DFT results

Formula & Space group & Case & Method & Remark & Result & observed \\
\hline
monoclinic LiO & C2/m & -3.6% uniaxial strain along [010], other dimensions held & DFT (PBEsol) & - & computed band gap E_g 2.58 eV & unstrained LiO (P63/mmc): optical gap 3.0 eV (powder, 295 K, UV/Vis diffuse reflectance) \\
tetragonal BaSr3Cl4F4 & I4mm & - & SevenNet-0 (machine-learned potential) & - & stiffness matrix element C44 13.12 GPa; VRH Poisson's ratio 0.370; longitudinal acoustic velocity (polycrystalline average) 4.173 km s⁻¹; polycrystalline shear wave velocity 1.897 km s⁻¹; Θ_D (elastic) 222.3 K & - \\
rhombohedral KNa2Au3SbAs & R3m & - & MS2 & doubtful: it includes the strain energy of another functional's geometry & ΔE_f -0.39 eV per atom & - \\
cubic V2MoFe & Fm-3m & on the lattice of V2CrFe & revTPSS & - & average DOS within approximately ±0.2 eV of the Fermi level 0.438 states/eV per atom; maximum site-projected spin moment 0.000 μB & - \\
orthorhombic W5Ag & Cmmm & +1% biaxial strain in the (001) plane & DFT (r2SCAN) & - & mean atomic volume 16.4 Å³/atom & - \\
Rb2CsTcO4 & I-4 & - & r²SCAN+D3(BJ) & doubtful & reciprocal of the direction-averaged inverse hole effective mass 5.073 mₑ & - \\
ferroelectric LiNbO3 & R3c & - & TPSS & - & computed direct band gap 3.807 eV & smallest direct gap 3.8 eV (single crystal, optical absorption) \\
cubic Zn3Ge & Pm-3m & on the lattice of Cu3Ge & LDA (VWN) & - & average DOS within approximately ±0.2 eV of the Fermi level 0.268 states/eV per atom; average v_F 14.12 10⁵ m/s & - \\
Sr2ZrFeO6 & Fm-3m & - & DFT (PBEsol) & doubtful; without LO-TO splitting & maximum zone-center phonon frequency (no LO-TO splitting) 816 cm^-1 & - \\
monoclinic Ac4Se3STe2 & Cm & - & DFT (PBEsol) & - & mean atomic volume 33.8 Å³/atom & - \\
tetragonal Dy2AsO2 & I4/mmm & - & mBEEF & - & magnetization M 1.99 Bohr magnetons per atom & - \\
tetragonal LiNiBr4 & I-4 & - & DFT (PBEsol) & not the ground state & reciprocal of the direction-averaged inverse hole effective mass 1.199 mₑ; isotropic shear modulus μ (Hill approximation) 3.43 GPa; isotropic Young's modulus in the Voigt–Reuss–Hill (VRH) scheme 8.91 GPa; stiffness matrix element C11 10.60 GPa; stiffness matrix element C12 3.80 GPa; stiffness matrix element C13 7.06 GPa & - \\